Calculated properties

compound; symmetry; case; functional; remark; result; experimental value
RhRu2; C2/c; -; PET-OMat-S (machine-learned potential); -; formation energy 0.0 eV/atom; -
ScLaN2; P4/mmm; lattice fixed to that of LaLuN2; DFT-PBE; doubtful; density of states within about 0.2 eV of the Fermi level 0.087 states/eV per atom; -
NbZr2TiSi4; Pm; -; DFT-PBE; -; density of states within about 0.2 eV of the Fermi level 0.452 states/eV per atom; -
InCuI4; P2/m; -; PET-OMAD-S+D3(BJ) (machine-learned potential); -; formation energy -0.6 eV/atom; -
AuSrH3; Pm-3m; -; PET-OMat-S (machine-learned potential); -; lowest optical phonon at the zone centre (negative if imaginary) 82.23 cm⁻¹; -
ZrHf3O8; Pm-3m; -; r2SCAN+rVV10; -; theoretical band gap 4.0 eV; -
Mo2WTaSi8; Pmmm; -0.75% isotropic strain within the (100) plane; DFT (r2SCAN); -; theoretical band gap 0.0 eV; -
MoW2Si6; C222; -1.2% isotropic strain within the (100) plane; DFT-PBEsol; without LO-TO splitting; highest zone-center phonon frequency 437 cm-1; -
SnPbZn2; Pm; -2% isotropic strain within the (001) plane; DFT-PBE; -; "density of states within about 0.2 eV of the Fermi level 0.410 states/eV per atom; mean Fermi velocity 11.03 10⁵ m/s; energy relative to the unstrained cell 4.716 meV/atom; mean in-plane stress, positive in tension -1.546 GPa"; -
zinc-blende AlAs; F-43m; -3% biaxial strain in the (001) plane; LAK; -; volume 23 Å³/atom; unstrained AlAs (F-43m): volume = 22.67 Å³/atom (diffraction)
wurtzite ZnS; P63mc; -; DFT (LDA); -; volume 19 Å³/atom; volume = 19.81 Å³/atom (diffraction)
Cu2AgNi; I-4m2; -1.2% [110] uniaxial strain; DFT (LDA); -; "density of states within about 0.2 eV of the Fermi level 0.461 states/eV per atom; mean Fermi velocity 5.959 10⁵ m/s; energy relative to the unstrained cell 0.944 meV/atom; uniaxial stress, positive in tension -2.106 GPa"; -
wurtzite zinc telluride; -; -; DFT-PBEsol; -; volume 28 Å³/atom; volume = 27.59 Å³/atom (diffraction)
ZrRuN2; P-3m1; -; SevenNet-l3i5 (machine-learned potential); -; formation energy -0.4 eV/atom; -
Cd2SeTe; R3m; -; PET-OMAD-S (machine-learned potential); -; volume 31 Å³/atom; -
OsK2H5Br; I4mm; -; DFT-PBE; not the ground state; volume 18 Å³/atom; -
W2SeTe3; P21/m; -; r2SCAN+D3(BJ); -; "density 9.204 g/cm³; mean distance to the nearest neighbour 2.678 Å; lattice constant a 6.250 Å; lattice constant b 3.436 Å; lattice constant c 14.04 Å; β of the conventional cell 96.86 °"; -
Mg5ZnSSe5; Pm; -; DFT-PBE; -; "density 3.310 g/cm³; mean distance to the nearest neighbour 2.528 Å; lattice constant a 7.227 Å; lattice constant b 4.163 Å; lattice constant c 10.23 Å; β of the conventional cell 90.12 °"; -
Sc2FeAlO6; R3; -; PET-OMat-S (machine-learned potential); -; elastic constant C44 86.88 GPa; -
SiO2 (silicon(IV) oxide); P6222; +3% [0001] uniaxial strain; Tersoff (force field); -; "energy relative to the unstrained cell 2.971 meV/atom; uniaxial stress, positive in tension 2.286 GPa"; -
PbI2 (lead diiodide); -; nanosheet; rSCAN; -; mean in-plane Young's modulus of the sheet 14.38 N/m; -
GaCd; Pnma; -; r2SCAN+rVV10; -; density of states within about 0.2 eV of the Fermi level 0.335 states/eV per atom; -
ZrCo5La3O14; P1; -; PBE+U; -; volume 14 Å³/atom; -
Ga2S2Te; I41md; -; DFT-PBE; -; "lowest optical phonon at the zone centre (negative if imaginary) 45.59 cm⁻¹; mean electronic relative permittivity 6.301; long-wavelength refractive index (mean over directions) 2.510; birefringence (extraordinary less ordinary index) -0.107"; -